DFT results

With PET-OMat-S (machine-learned potential), we obtain for calcium molybdenum indium nitride (Ca$_2$MoInN) (P4/mmm, #123) a formation energy of -0.4 eV/atom.
With rev-vdW-DF2, we obtain for D022 TiAl$_3$ (remark: doubtful: it includes the strain energy of another functional's geometry) a formation energy of -0.4 eV/atom. Experiment gives TiAl3 (I4/mmm) a formation enthalpy of -148 kJ/mol (at 298 K, by direct reaction calorimetry).
With GGA-PBEsol, we obtain for lead magnesium zinc telluride (Pb$_3$MgZnTe$_5$) (R3m, #160) a formation energy of -0.4 eV/atom.
Calculations on Fr$_3$CsAt$_4$ (Im-3m, #229) with HSE yield a formation energy of -1.7 eV/atom.
Calculations on yttrium rhodium boride (YRh$_2$B$_2$) (Fddd, #70) with HSE (remark: doubtful: it includes the strain energy of another functional's geometry) yield a formation energy of -0.8 eV/atom.
Calculations on ordered In$_{0.25}$Ga$_{0.75}$P$_{0.5}$Sb$_{0.5}$ (P-4m2, #115) with r²SCAN yield a formation energy of -0.3 eV/atom.
Calculations on LaLuCu$_2$O$_2$Se$_2$ (P4mm, #99) with rSCAN (remark: doubtful: it includes the strain energy of another functional's geometry) yield a formation energy of -2.1 eV/atom.
With r²SCAN, we obtain for Rb2AgAlCl6 (Fm-3m) a formation energy of -1.8 eV/atom.
With BLYP, we obtain for ordered Si$_{0.5}$Ge$_{0.125}$Sn$_{0.375}$ (P-43m, #215) a formation energy of 0.2 eV/atom.
Calculations on ordered TiTa$_{0.5}$Nb$_{0.5}$N$_2$ (P3m1, #156) with GGA-PBEsol yield a formation energy of -1.2 eV/atom.
With HSE, we obtain for potassium silver titanium selenide (K$_2$Ag$_2$TiSe$_4$) (C222, #21) (remark: doubtful: it includes the strain energy of another functional's geometry) a formation energy of -1.0 eV/atom.
With GGA-PBEsol, we obtain for ScPt$_2$Al intermetallic (P6$_3$/mmc, #194) a formation energy of -1.2 eV/atom.
With DFT-LDA, we obtain for ordered Mg$_{0.75}$Zn$_{0.25}$O (Pm-3m, #221) a formation energy of -2.8 eV/atom.
With vdW-DF-C09, we obtain for KScPo$_2$ (P6$_3$/mmc, #194) a formation energy of -1.1 eV/atom.
Calculations on ordered Al$_{0.5}$Ga$_{0.5}$P$_{0.5}$As$_{0.25}$Sb$_{0.25}$ (Pmm2, #25) with r²SCAN yield a formation energy of -0.5 eV/atom.
With PET-OMat-S (machine-learned potential), we obtain for Nb$_5$Mn intermetallic (Cmmm, #65) a formation energy of 0.0 eV/atom.
With GGA-PBEsol, we obtain for Cd$_7$S$_4$TeSe$_2$ (Cm, #8) a formation energy of -0.6 eV/atom.
With GGA-PBEsol, we obtain for Cd$_2$SiO$_4$ (I4/mmm, #139) a formation energy of -1.7 eV/atom.
With DFT-LDA, we obtain for Pb$_2$ZnSSe$_2$ (Imm2, #44) a formation energy of -0.5 eV/atom.
With r2SCAN-L, we obtain for TiSiC2 (R3m) a formation energy of -0.2 eV/atom.
Calculations on CsKRb2Ag4Te4 (I4mm) with GGA-PBEsol yield a formation energy of -0.6 eV/atom.
Calculations on MgSiO$_3$ (Pmma, #51) with HSE06+D3(BJ) (remark: doubtful: it includes the strain energy of another functional's geometry) yield a formation energy of -2.9 eV/atom. Experimentally, MgSiO3 (enstatite (orthorhombic), Pbca) has a formation enthalpy of -1546.8 kJ/mol (298.15 K).
Calculations on MoNbPd$_4$ intermetallic (Pmmm, #47) with TM (remark: doubtful: it includes the strain energy of another functional's geometry) yield a formation energy of -0.3 eV/atom.
Calculations on FePd3Al4 (P4/mmm) with SOGGA yield a formation energy of -0.8 eV/atom.
With HSE, we obtain for barium zirconium tungsten oxide (BaZrWO$_6$) (P312, #149) a formation energy of -2.9 eV/atom.
Calculations on cesium sodium aluminum bromide (Cs$_2$NaAlBr$_6$) (Fm-3m, #225) with HSE (remark: doubtful: it includes the strain energy of another functional's geometry) yield a formation energy of -1.7 eV/atom.
With TM, we obtain for ordered CdS$_{0.4}$Se$_{0.6}$ (R3m, #160) a formation energy of -0.5 eV/atom.
With HSE, we obtain for iridium boride (Ir$_2$B$_3$) (P6$_3$/mmc, #194) a formation energy of -0.2 eV/atom.
Calculations on lutetium bismuth oxide (LuBiO$_3$) (R3c, #161) with GAM (remark: doubtful: it includes the strain energy of another functional's geometry) yield a formation energy of -2.1 eV/atom.
Calculations on titanium silicide (Ti$_2$Si) (P4/nmm, #129) with GGA-PBEsol yield a formation energy of -0.7 eV/atom.
With PET-OMAD-S (machine-learned potential), we obtain for barium gallium hydride (BaGa$_2$H$_2$) (P-3m1, #164) a formation energy of -0.5 eV/atom.
Calculations on Hf2NiAl3 (R-3m) with HSE (remark: doubtful: it includes the strain energy of another functional's geometry) yield a formation energy of -0.6 eV/atom.